DFT (r2SCAN) predicts that C<sub>5</sub>FeS<sub>5</sub> in C2/c has a theoretical smallest direct gap of 2.247 eV.

GW (G₀W₀@HSE06) gives InCu<sub>2</sub>BS<sub>4</sub> in I-4 a theoretical smallest direct gap of 2.364 eV.

DFT-PBEsol gives MgSc2SnO6 in P-6m2 a theoretical smallest direct gap of 1.310 eV.

DFT-PBEsol gives GaInMgTe<sub>4</sub> in I-4 a theoretical smallest direct gap of 1.185 eV.

HISS gives C<sub>18</sub>H<sub>10</sub>Cl<sub>2</sub>O<sub>2</sub>S<sub>2</sub> in P-1 (-1.2% uniaxial strain along [100]) a theoretical smallest direct gap of 2.250 eV. In experiments on unstrained C18H10Cl2O2S2 (P-1), the optical gap is 2.08 eV (295 K, optical spectroscopy).

DFT (LDA) gives cubic CaSiO3 perovskite in Pm-3m (-2.25% biaxial strain in the (001) plane, other dimensions held) a theoretical smallest direct gap of 5.666 eV.

hybrid DFT (HSE06) gives MgCd4O5 in I4/m (-2% uniaxial strain along [100]) a theoretical smallest direct gap of 2.562 eV, an energy relative to the unstrained cell of 2.483 meV/atom and a uniaxial stress, positive in tension of -3.134 GPa.

HSEsol predicts that ordered PbZr<sub>0.5</sub>Ti<sub>0.5</sub>O<sub>3</sub> in Fm-3m has a theoretical smallest direct gap of 3.474 eV.

DFT-PBEsol gives AgRb<sub>3</sub>H<sub>4</sub> in Imm2 a theoretical smallest direct gap of 2.128 eV.

LDA+U predicts that ZrMgO<sub>3</sub> in P4mm has a theoretical smallest direct gap of 2.704 eV.

MS-B86bl gives SnFe<sub>2</sub>Zr in Fm-3m a theoretical smallest direct gap of 0.644 eV.

GW (G₀W₀@PBE) predicts that CO<sub>2</sub> in P4<sub>2</sub>/mnm (at 4 GPa) has a theoretical smallest direct gap of 11.09 eV.